## KCrUO6 in P21/c
HSE results
sizes of the largest moments within atomic spheres (Cr): 0.81 μB
sizes of the largest moments within atomic spheres (O): 0.12 μB

## FeCuCl<sub>5</sub> in P-1
HSE results
sizes of the largest moments within atomic spheres (Fe): 3.90 μB
sizes of the largest moments within atomic spheres (Cu): 0.65 μB
sizes of the largest moments within atomic spheres (Cl): 0.17 μB

## CsFe2P6O18 in C2/m
HSE results
sizes of the largest moments within atomic spheres (Fe): 3.85 μB

## TaRb<sub>2</sub>I<sub>2</sub>Br<sub>4</sub> in Fmmm
HSE results
sizes of the largest moments within atomic spheres (Ta): 0.60 μB

## ScMn<sub>2</sub>O<sub>5</sub> in Pbam
HSE results
sizes of the largest moments within atomic spheres (Mn): 3.28 μB

## WCr<sub>4</sub>F<sub>12</sub> in I4/mmm
HSE results
sizes of the largest moments within atomic spheres (Cr): 3.11 μB
sizes of the largest moments within atomic spheres (W): 1.11 μB

## MnFe<sub>2</sub>P<sub>3</sub>O<sub>12</sub> in Pm
HSE results
sizes of the largest moments within atomic spheres (Fe): 4.03 μB
sizes of the largest moments within atomic spheres (Mn): 3.29 μB

## Cu<sub>2</sub>SbF<sub>8</sub> in C2/m
HSE results
sizes of the largest moments within atomic spheres (Cu): 0.44 μB

## KSrMoF6 in P-31c
HSE results
sizes of the largest moments within atomic spheres (Mo): 1.76 μB

## Co<sub>2</sub>Ca<sub>3</sub>Te<sub>2</sub>O<sub>12</sub> in P1
HSE results
sizes of the largest moments within atomic spheres (Co): 3.06 μB
sizes of the largest moments within atomic spheres (O): 0.19 μB

## In<sub>2</sub>CoGeO<sub>6</sub> in R3
HSE results
sizes of the largest moments within atomic spheres (Co): 2.60 μB

## C<sub>18</sub>H<sub>20</sub>CuN<sub>6</sub>O<sub>14</sub> in P-1
HSE results
sizes of the largest moments within atomic spheres (Cu): 0.76 μB

## WVO<sub>4</sub> in P-1
HSE results
sizes of the largest moments within atomic spheres (V): 1.54 μB
sizes of the largest moments within atomic spheres (W): 0.39 μB

## ZnLaBa<sub>2</sub>Se<sub>5</sub> in Cmc2<sub>1</sub>
HSE results
sizes of the largest moments within atomic spheres (Se): 0.32 μB

## UNaIBr<sub>4</sub> in C2/m
HSE results
sizes of the largest moments within atomic spheres (U): 1.94 μB

## VIrAgO<sub>6</sub> in P-31c
HSE results
sizes of the largest moments within atomic spheres (Ir): 1.05 μB
sizes of the largest moments within atomic spheres (O): 0.19 μB

## In<sub>2</sub>NiNa<sub>3</sub>O<sub>6</sub> in C2/m
HSE results
sizes of the largest moments within atomic spheres (Ni): 0.94 μB

## MoGdO<sub>4</sub> in I4<sub>1</sub>/amd
HSE results
sizes of the largest moments within atomic spheres (Gd): 6.89 μB
sizes of the largest moments within atomic spheres (Mo): 0.44 μB

## Mn<sub>2</sub>F<sub>7</sub> in C2/c
HSE results
sizes of the largest moments within atomic spheres (Mn): 2.85 μB

## Sb<sub>2</sub>P<sub>5</sub>O<sub>16</sub> in Pc
HSE results
sizes of the largest moments within atomic spheres (Sb): 0.17 μB
sizes of the largest moments within atomic spheres (O): 0.12 μB

## IrRh<sub>3</sub>Ba<sub>2</sub>O<sub>12</sub> in R3m
HSE results
sizes of the largest moments within atomic spheres (Rh): 0.81 μB
sizes of the largest moments within atomic spheres (Ir): 0.60 μB
sizes of the largest moments within atomic spheres (O): 0.31 μB

## MnSnGeCl6 in P-31c
HSE results
sizes of the largest moments within atomic spheres (Mn): 4.49 μB

## huntite-type CeFe3(BO3)4
HSE results
sizes of the largest moments within atomic spheres (Fe): 4.07 μB
sizes of the largest moments within atomic spheres (Ce): 0.94 μB

## TbNiSO<sub>7</sub>H<sub>3</sub> in Pnma
HSE results
remark: 4f moments left out
sizes of the largest moments within atomic spheres (Ni): 1.72 μB

## RhIn<sub>3</sub>Na<sub>3</sub>O<sub>8</sub> in R-3m
HSE results
sizes of the largest moments within atomic spheres (Rh): 0.65 μB

## FeCm2SbO7 in Imma
HSE results
sizes of the largest moments within atomic spheres (Cm): 6.36 μB
sizes of the largest moments within atomic spheres (Fe): 4.08 μB

## VPO<sub>4</sub> in P6<sub>3</sub>mc
HSE results
sizes of the largest moments within atomic spheres (V): 1.46 μB
expt.: VPO4 (Cmcm): ordered moment = 0.8 μB (for V, at 2 K, by neutron diffraction, on a powder)

## CuCaGe<sub>2</sub>O<sub>6</sub> in C2/c
HSE results
sizes of the largest moments within atomic spheres (Cu): 0.74 μB

## MoMgF<sub>6</sub> in R-3
HSE results
sizes of the largest moments within atomic spheres (Mo): 1.13 μB

## BaGeRuO<sub>5</sub> in C2/c
HSE results
sizes of the largest moments within atomic spheres (Ru): 0.96 μB

## Fe<sub>4</sub>CaSr<sub>3</sub>O<sub>12</sub> in P4/mmm
HSE results
sizes of the largest moments within atomic spheres (Fe): 3.51 μB

## VPaLiO<sub>5</sub> in C2/c
HSE results
sizes of the largest moments within atomic spheres (V): 0.71 μB